Calculated properties

[DFT-HSE06] Nb2NaKN4 [#82]: volume = 17 Å³/atom
[DFT-r2SCAN] Y6TeO12 [#148]: energy of formation = -3.4 eV/atom
[r2SCAN+rVV10] orthorhombic silicon(IV) selenide [#72]: volume = 28 Å³/atom; vs experimental value: volume = 28.28 Å³/atom (diffraction)
[DFT-HSE06] BTON [#144]: theoretical least direct gap = 2.72 eV, theoretical band gap with spin-orbit coupling = 2.50 eV; vs experimental value: BaTaO2N (perovskite, Pm-3m): optical gap = 1.9 eV (powder, from absorption onset wavelength, diffuse reflectance)
[DFT-r2SCAN] HfBa2O4 [#139]: hole mass in the heaviest direction = 3.38 mₑ, holes' distance to the next band at their edge = 0.51 eV, electrons' least distance to the next band, among the states near their edge = 0.16 eV, holes' least distance to the next band, among the states near their edge = 0.23 eV, distance from the electrons' edge to the other spin's = 0.00 eV, distance from the holes' edge to the other spin's = 0.00 eV
[DFT-r2SCAN] PdSrLi [#187]: density = 4.57 g/cm³, energy above competing phases = 65 meV/atom, cohesive energy = 2.85 eV/atom, states at Fermi level = 0.47 per eV per atom
[DFT-HSE06] SnBi2Tl2O6 [#147]: theoretical least direct gap = 3.16 eV, theoretical band gap with spin-orbit coupling = 2.15 eV
[DFT-r2SCAN] IrAsTe [#198]: theoretical band gap = 1.1 eV
[r2SCAN+rVV10] Bi2CI2 [#164]: theoretical band gap = 0.0 eV
[DFT-r2SCAN] Na4TiO(PO4)2 [Aem2]: energy of formation = -2.6 eV/atom
[DFT-r2SCAN] BiSmB2O6 [#2] (remark: 4f moments left out): net moment = 0.0 μB/atom
[DFT-r2SCAN] BiAgLi2Se3 [#9]: electronic permittivity by r2SCAN = 7.56
[r2SCAN+rVV10] δ-YH2 [Fm-3m]: least plasma energy over polarisations = 4.77 eV, share of sunlight that a flat surface absorbs = 49 %, plasmonic quality −ε1/ε2 at 633 nm = 0.00, reflectance at 633 nm = 11 %
[DFT-r2SCAN] Ti2Pd2In [P4/mbm]: width of the hyperbolic range of photon energy = 0.00 eV, chroma C* = 5, lightness L* = 81, redness a* = 0.00, yellowness b* = 5, least plasma energy over polarisations = 2.63 eV
[DD-RSH-CAM with spin-orbit coupling] Cd2O3H2 [#164]: theoretical band gap = 3.5 eV
[r2SCAN+rVV10] BaGe2As2 [P42mc]: volume = 26 Å³/atom; vs experimental value: volume = 26.26 Å³/atom (diffraction)